BaC2 (space group C2/c) / r²SCAN / lattice constant a 7.580 angstrom / b-axis length 4.753 angstrom / crystal density 3.823 g/cm³ / average nearest-neighbor distance ⟨dNN⟩ 1.826 angstrom / lattice parameter β (conventional cell) 109.1 deg [measured: BaC2 (I4/mmm): density 3.9 g/cm³ (X-ray density)]
Al6Cu3Ir (space group P3m1) / r²SCAN / lattice constant a 4.154 angstrom / lattice constant c 9.981 angstrom / crystal density 6.066 g/cm³ / average nearest-neighbor distance ⟨dNN⟩ 2.462 angstrom
Co6GeV (space group P4/mmm), under biaxial strain of -1% in the (001) plane / PBEsol / lattice constant a 3.517 angstrom / lattice constant c 6.898 angstrom / crystal density 9.288 g/cm³ / average nearest-neighbor distance ⟨dNN⟩ 2.455 angstrom / smallest first-neighbour distance of cobalt 2.447 angstrom / longest Co–neighbour distance in the first coordination sphere 2.487 angstrom
Al4AsBi6In3 (space group R3m) / r²SCAN / lattice constant a 4.552 angstrom / lattice constant c 78.19 angstrom / crystal density 6.324 g/cm³ / average nearest-neighbor distance ⟨dNN⟩ 2.756 angstrom / smallest first-neighbour distance of aluminum 2.747 angstrom / longest Al–neighbour distance in the first coordination sphere 2.775 angstrom
N6S2TeZr6 (space group P-31m) / PBEsol / lattice constant a 6.276 angstrom / lattice constant c 6.602 angstrom / crystal density 6.070 g/cm³ / average nearest-neighbor distance ⟨dNN⟩ 2.264 angstrom
calcium metatantalate (space group C2/m) / HSE06 / lattice constant a 9.996 angstrom / b-axis length 3.822 angstrom / lattice constant c 7.277 angstrom / crystal density 6.629 g/cm³ / average nearest-neighbor distance ⟨dNN⟩ 1.925 angstrom / lattice parameter β (conventional cell) 116.2 deg
GdPd2Sn3 (space group Pbcm) / PBE+U / lattice constant a 13.99 angstrom / b-axis length 6.292 angstrom / lattice constant c 6.149 angstrom
SnS2 (space group P21/c) / HSE06+D3 / lattice constant a 6.339 angstrom / b-axis length 8.835 angstrom / lattice constant c 6.393 angstrom / crystal density 3.449 g/cm³ / average nearest-neighbor distance ⟨dNN⟩ 2.399 angstrom / lattice parameter β (conventional cell) 100.4 deg [measured: SnS2 (berndtite, P-3m1): density 4.5 g/cm³ (synthetic)]
copper aluminate spinel, +1% strain applied along the [111] axis / PBEsol / lattice constant a 8.094 angstrom / crystal density 4.548 g/cm³ / average nearest-neighbor distance ⟨dNN⟩ 1.918 angstrom / smallest first-neighbour distance of oxygen 1.907 angstrom / longest O–neighbour distance in the first coordination sphere 1.958 angstrom / mean lateral strain ε_lat -0.321 % [measured: unstrained CuAl2O4 (Fd-3m): density 4532 kg/m³ (293 K); unstrained CuAl2O4 (spinel, Fd-3m): a = 8.079 Å (single crystal, synthetic, single-crystal XRD)]
C16H11BrO (space group P21/c) / HSE06+D3 / lattice constant a 9.143 angstrom / lattice constant c 17.61 angstrom / crystal density 1.615 g/cm³ / average nearest-neighbor distance ⟨dNN⟩ 1.176 angstrom / lattice parameter β (conventional cell) 110.8 deg / smallest first-neighbour distance of hydrogen 1.081 angstrom
Mo5Ta2 (space group I4/mmm) / r²SCAN / lattice constant a 3.185 angstrom / lattice constant c 22.39 angstrom / crystal density 12.31 g/cm³ / average nearest-neighbor distance ⟨dNN⟩ 2.742 angstrom
PtS4Ti (space group I41md) / r²SCAN / lattice constant a 7.953 angstrom / lattice constant c 7.235 angstrom / crystal density 5.388 g/cm³ / average nearest-neighbor distance ⟨dNN⟩ 2.348 angstrom
Al2CuRu (space group P4/mmm) / r²SCAN / lattice constant a 3.016 angstrom / lattice constant c 17.33 angstrom / crystal density 6.905 g/cm³ / average nearest-neighbor distance ⟨dNN⟩ 2.542 angstrom
calcium orthostannate (space group Pbam) / HSE06 / lattice constant a 5.746 angstrom / b-axis length 9.757 angstrom / lattice constant c 3.266 angstrom / crystal density 4.767 g/cm³ / average nearest-neighbor distance ⟨dNN⟩ 2.153 angstrom / smallest first-neighbour distance of tin 2.025 angstrom [measured: a = 5.75, b = 9.699, c = 3.266 Å (orthorhombic Pb2PtO4-type, powder XRD, on the paper's own axes)]
ordered In2.5Ga0.5Te4 (space group I-4), +1.5% strain applied along the [001] axis / r²SCAN / lattice constant a 10.12 angstrom / lattice constant c 9.143 angstrom / crystal density 5.903 g/cm³ / average nearest-neighbor distance ⟨dNN⟩ 2.816 angstrom / smallest first-neighbour distance of indium 2.838 angstrom / longest In–neighbour distance in the first coordination sphere 3.268 angstrom
C8H6F3NO (space group P-1), pressurized to 4.5 GPa / r2SCAN+D3(BJ) / lattice constant a 4.737 angstrom / b-axis length 6.699 angstrom / lattice constant c 10.30 angstrom / crystal density 2.067 g/cm³ / average nearest-neighbor distance ⟨dNN⟩ 1.175 angstrom / smallest first-neighbour distance of fluorine 1.341 angstrom
NbPtS2Se2 (space group Pm), pressurized to 3 GPa / r2SCAN+D3(BJ) / lattice constant a 5.621 angstrom / b-axis length 3.485 angstrom / lattice constant c 5.878 angstrom / crystal density 7.357 g/cm³ / average nearest-neighbor distance ⟨dNN⟩ 2.449 angstrom / smallest first-neighbour distance of platinum 2.393 angstrom
Co4Ir3Rh (space group P4mm), pressurized to 4.5 GPa / r²SCAN / lattice constant a 2.697 angstrom / lattice constant c 13.68 angstrom / crystal density 15.27 g/cm³ / average nearest-neighbor distance ⟨dNN⟩ 2.525 angstrom / smallest first-neighbour distance of iridium 2.579 angstrom / longest Ir–neighbour distance in the first coordination sphere 2.697 angstrom
CaCdHP (space group P63mc), under biaxial strain of -2% in the (0001) plane / HSE06 / lattice constant a 4.164 angstrom / lattice constant c 10.00 angstrom / crystal density 4.079 g/cm³ / average nearest-neighbor distance ⟨dNN⟩ 2.190 angstrom / smallest first-neighbour distance of phosphorus 2.549 angstrom / longest P–neighbour distance in the first coordination sphere 2.549 angstrom
AsCa (space group P-62m), -0.5% strain applied along the [0001] axis / r²SCAN / lattice constant a 7.878 angstrom / lattice constant c 5.896 angstrom / crystal density 3.616 g/cm³ / average nearest-neighbor distance ⟨dNN⟩ 2.772 angstrom / smallest first-neighbour distance of arsenic 2.499 angstrom / longest As–neighbour distance in the first coordination sphere 2.555 angstrom [measured: unstrained AsCa (P-62m): a = 7.858, c = 5.921 Å (diffraction)]
Bi3Ca7O2 (space group I4/mmm), under biaxial strain of +2.4% in the (001) plane / r²SCAN / lattice constant a 4.844 angstrom / lattice constant c 26.07 angstrom / crystal density 5.099 g/cm³ / average nearest-neighbor distance ⟨dNN⟩ 2.681 angstrom / smallest first-neighbour distance of bismuth 3.227 angstrom / longest Bi–neighbour distance in the first coordination sphere 3.452 angstrom
CoCrPt6 (space group P4mm), under biaxial strain of +2% in the (001) plane / r²SCAN / lattice constant a 3.964 angstrom / crystal density 17.83 g/cm³ / average nearest-neighbor distance ⟨dNN⟩ 2.735 angstrom / smallest first-neighbour distance of chromium 2.752 angstrom / longest Cr–neighbour distance in the first coordination sphere 2.803 angstrom / strain perpendicular to the (001) plane -2.239 %
AlIn3Mo2Sc (space group Fmm2) / r²SCAN / lattice constant a 5.532 angstrom / b-axis length 9.720 angstrom / lattice constant c 9.966 angstrom / crystal density 7.540 g/cm³ / average nearest-neighbor distance ⟨dNN⟩ 2.769 angstrom
germanium tetrafluoride (space group I-43m) / HSE06+D3 (remark: doubtful: two programs disagree under rev-vdW-DF2) / lattice constant a 5.473 angstrom / average nearest-neighbor distance ⟨dNN⟩ 1.690 angstrom [measured: a = 5.485 Å (cubic, 213 K)]